Calculations on Zr3TiO8 (P4/mmm) with r2SCAN meta-GGA yield a calculated smallest direct gap of 1.893 eV.

With CHGNet 0.3.0 (machine-learned potential), we obtain for tetragonal CaCoNiP2 (I-4m2, no. 119) (ε_[001] = +1.2%, uniaxial) a volume of 14.1 Å³/atom.

With r2SCAN+SOC, we obtain for a two-dimensional (2D) nanosheet of Sn2AsPCl2 a hole mass (harmonic mean over directions) of 0.199 m_e.

Calculations on orthorhombic TiNbAl6 (Cmmm, no. 65) with PET-OMat-S (machine-learned potential) yield a formation energy of -0.41 eV/atom.

With PET-MAD-S 1.6+D3(BJ) (machine-learned potential), we obtain for trigonal InGa5P5As (P3m1, no. 156) (ε_[0001] = -1%, uniaxial) a volume of 21.1 Å³/atom.

With PET-OMAD-S+D3(BJ) (machine-learned potential), we obtain for defect chalcopyrite CdAl2S4 a formation energy of -1.04 eV/atom.

Calculations on HfZrO4 (Pc) with DFT (PBE) yield a calculated band gap of 4.05 eV.

With WC, we obtain for Ta5Pt3Si8 (Pm) a calculated band gap of 0.00 eV.

With PET-OMat-S (machine-learned potential), we obtain for ilmenite-type NaNbO3 (R-3) a volume of 13.5 Å³/atom. In experiments on NaNbO3 (R-3), the volume is 12.83 Å³/atom (diffraction).

With PET-MAD-S 1.6 (machine-learned potential), we obtain for orthorhombic ZrSi (Cmmm, no. 65) (using the TiSi cell parameters) a shear modulus (Hill average) of 89.60 GPa, a Young's modulus (Hill average) of 237.9 GPa, a Poisson's ratio (Hill average) of 0.327, a longitudinal speed of sound in a polycrystal of 7.155 km/s, a transverse speed of sound in a polycrystal of 3.624 km/s and an elastic Debye temperature of 495.8 K.

With SevenNet-0 (machine-learned potential), we obtain for orthorhombic PbSn3Se8 (Cmmm, no. 65) (remark: doubtful: it relaxed to a cell whose proportions differ from the given one's by over 8%) a volume of 31.1 Å³/atom.

Calculations on trigonal MgCdZnSe3 (P3m1, no. 156) with DFT-LDA yield an electron effective mass of 0.09 m_e.

With mBJ, we obtain for monoclinic Sn2GeSe6 (C2/m, no. 12) (under biaxial strain of -1.2% in the (001) plane) a calculated band gap of 0.58 eV.

With r2SCAN meta-GGA, we obtain for trigonal MgSiP2 (P3m1, no. 156) (remark: without LO-TO splitting) a highest zone-center phonon of 573 cm-1.

Calculations on rhombohedral CdHgS2 (R3m, no. 160) (+1% strain along the [11-20] axis, no transverse cell relaxation) with DFT (PBE) yield an energy relative to the unstrained cell of 0.657 meV/atom and a uniaxial stress, positive in tension of 0.792 GPa.

Calculations on t-HfO2 (external pressure of 6 GPa) with DFT-LDA yield a lattice constant a of 3.503 Å, a lattice constant c of 5.017 Å, a density of 11.36 g/cm³, a mean distance to the nearest neighbour of 2.050 Å, a shortest distance from O to its first shell of neighbours of 2.050 Å and a longest distance from O to its first shell of neighbours of 2.508 Å. Measurements on HfO2 (phase not stated) at ambient pressure find a density of 10.2 g/cm³.

Calculations on tetragonal TaVO5 (I4mm, no. 107) with LDA+U yield a volume of 16.6 Å³/atom. Experimentally, TaVO5 (Pnma) has a volume of 16.19 Å³/atom (diffraction).

With HSE06@PBE, we obtain for Mg2Hg3Zn3S8 (P3m1) (+2% biaxial strain in the (0001) plane) a calculated smallest direct gap of 1.306 eV.

Calculations on orthorhombic Ca5Ni17Ge8 (Amm2, no. 38) with DFT (PBE) yield a calculated gap between filled and empty bands at the mesh's k-points, which can be wider than the band gap (0 if under 0.1 eV) of 0.00 eV.

Calculations on tetragonal SnPb2S3 (I4/mmm, no. 139) (ε_[001] = -0.75%, uniaxial) with SCAN yield an energy relative to the unstrained cell of 0.690 meV/atom and a uniaxial stress, positive in tension of -1.101 GPa.

With WC, we obtain for cubic Ru (Fm-3m, no. 225) a density of states within about 0.4 eV of the Fermi level of 1.076 states/eV per atom and a highest zone-centre vibration of the computed cell of 154.5 cm⁻¹.

Calculations on monoclinic MnCl2 (C2/m, no. 12) (under biaxial strain of +1.2% in the (001) plane) with DFT-LDA yield a magnetic moment of 0.00 μB/atom.

Calculations on a two-dimensional (2D) nanosheet of InS (uniaxial strain εyy = -1.5%, y in-plane and ⊥ shortest lattice vector) with DFT-LDA yield an ionization potential of 6.63 eV.

Calculations on cubic HfNiGe (F-43m, no. 216) with DFT (PBE) yield a calculated smallest direct gap of 1.265 eV.